Calculated properties

Task: estimate the GGA-PBEsol result for RbCuC2 (space group P42/mmc, no. 131).
Answer: elastic stiffness c33 17.12 GPa, elastic stiffness c44 2.88 GPa and Poisson's ratio from the Hill-averaged bulk and shear moduli 0.300

Q: What does LC-ωPBE give for Sc2O3 (space group P63/mmc)?
A: The elastic stiffness c33 is 266.5 GPa, the elastic stiffness c44 is 88.48 GPa, the Poisson's ratio from the Hill-averaged bulk and shear moduli is 0.316, the polycrystalline longitudinal elastic wave velocity vl is 8.707 km s⁻¹, the polycrystalline transverse sound velocity is 4.519 km s⁻¹ and the θD from the mean sound velocity is 654.5 K.
In the lab, Sc2O3 (Ia-3) shows a Poisson's ratio of 0.288 (polycrystal, 99.8% dense, ultrasonic pulse-echo), a longitudinal speed of sound of 8.803 km/s (polycrystal, 99.8% dense, ultrasonic pulse-echo) and a transverse speed of sound of 4.801 km/s (polycrystal, 99.8% dense, ultrasonic pulse-echo).

Q: What does HSE give for MoWC2 (space group P-6m2, no. 187) (fixed NbMoC2 cell)?
A: The elastic stiffness c33 is 892.8 GPa, the elastic stiffness c44 is 273.4 GPa, the Poisson's ratio from the Hill-averaged bulk and shear moduli is 0.192, the polycrystalline longitudinal elastic wave velocity vl is 7.556 km s⁻¹, the polycrystalline transverse sound velocity is 4.663 km s⁻¹ and the θD from the mean sound velocity is 694.7 K.

Q: What does GGA-PBEsol give for Pt3AgGa2 (space group P4/mmm)?
A: The elastic stiffness c33 is 237.4 GPa, the elastic stiffness c44 is 36.17 GPa, the Poisson's ratio from the Hill-averaged bulk and shear moduli is 0.393, the polycrystalline longitudinal elastic wave velocity vl is 4.024 km s⁻¹, the polycrystalline transverse sound velocity is 1.688 km s⁻¹ and the θD from the mean sound velocity is 230.8 K.

Q: What does r²SCAN give for LuNiC2 (space group P4/nmm, no. 129)?
A: The elastic stiffness c33 is 401.5 GPa, the elastic stiffness c44 is 79.28 GPa, the Poisson's ratio from the Hill-averaged bulk and shear moduli is 0.273, the polycrystalline longitudinal elastic wave velocity vl is 5.777 km s⁻¹, the polycrystalline transverse sound velocity is 3.230 km s⁻¹ and the θD from the mean sound velocity is 483.4 K.
Experimentally, LuNiC2 (monoclinic CDW superstructure, Cm) has a Debye temperature of 500 K (single crystal, calorimetric, low temperature specific heat).

Q: What does r²SCAN give for Cd4STe3 (space group R3m, no. 160)?
A: The elastic stiffness c33 is 73.40 GPa, the elastic stiffness c44 is 12.34 GPa, the Poisson's ratio from the Hill-averaged bulk and shear moduli is 0.351, the polycrystalline longitudinal elastic wave velocity vl is 3.391 km s⁻¹, the polycrystalline transverse sound velocity is 1.626 km s⁻¹ and the θD from the mean sound velocity is 170.3 K.

Task: estimate the HSE result for Mg4LaGa3 (space group P4/mmm, no. 123).
Answer: elastic stiffness c33 101.5 GPa, elastic stiffness c44 38.89 GPa, Poisson's ratio from the Hill-averaged bulk and shear moduli 0.214, polycrystalline longitudinal elastic wave velocity vl 5.000 km s⁻¹, polycrystalline transverse sound velocity 3.015 km s⁻¹ and θD from the mean sound velocity 350.1 K

Task: estimate the r²SCAN result for Co2Al3 (space group P-3m1, no. 164).
Answer: elastic stiffness c33 321.2 GPa, elastic stiffness c44 85.93 GPa, Poisson's ratio from the Hill-averaged bulk and shear moduli 0.255, polycrystalline longitudinal elastic wave velocity vl 7.417 km s⁻¹, polycrystalline transverse sound velocity 4.253 km s⁻¹ and θD from the mean sound velocity 593.5 K

Q: What does GGA-PBEsol give for CsScS2 (space group P63/mmc, no. 194)?
A: The elastic stiffness c33 is 110.7 GPa, the elastic stiffness c44 is 29.67 GPa, the Poisson's ratio from the Hill-averaged bulk and shear moduli is 0.248, the polycrystalline longitudinal elastic wave velocity vl is 4.762 km s⁻¹, the polycrystalline transverse sound velocity is 2.755 km s⁻¹ and the θD from the mean sound velocity is 312.3 K.

Task: estimate the GGA-PBEsol result for Rb2SiH5F (space group I4mm, no. 107).
Answer: elastic stiffness c33 27.69 GPa, elastic stiffness c44 9.66 GPa, Poisson's ratio from the Hill-averaged bulk and shear moduli 0.277, polycrystalline longitudinal elastic wave velocity vl 3.404 km s⁻¹, polycrystalline transverse sound velocity 1.891 km s⁻¹ and θD from the mean sound velocity 255.5 K

Task: estimate the r²SCAN result for MgCd3S4 (space group R-3m, no. 166).
Answer: elastic stiffness c33 138.2 GPa, elastic stiffness c44 41.02 GPa, Poisson's ratio from the Hill-averaged bulk and shear moduli 0.284, polycrystalline longitudinal elastic wave velocity vl 5.162 km s⁻¹, polycrystalline transverse sound velocity 2.834 km s⁻¹ and θD from the mean sound velocity 348.4 K

Task: estimate the r²SCAN result for Mg3Y3AuSi2 (space group P-62m, no. 189).
Answer: elastic stiffness c33 126.1 GPa, elastic stiffness c44 74.74 GPa, Poisson's ratio from the Hill-averaged bulk and shear moduli 0.212, polycrystalline longitudinal elastic wave velocity vl 5.503 km s⁻¹, polycrystalline transverse sound velocity 3.326 km s⁻¹ and θD from the mean sound velocity 393.0 K